C4O2N10 (P212121): calculated and measured properties

Volume
- calculated, r2SCAN+rVV10: 11.9 Å³/atom
- expt.: 12.29 Å³/atom (100 K, diffraction)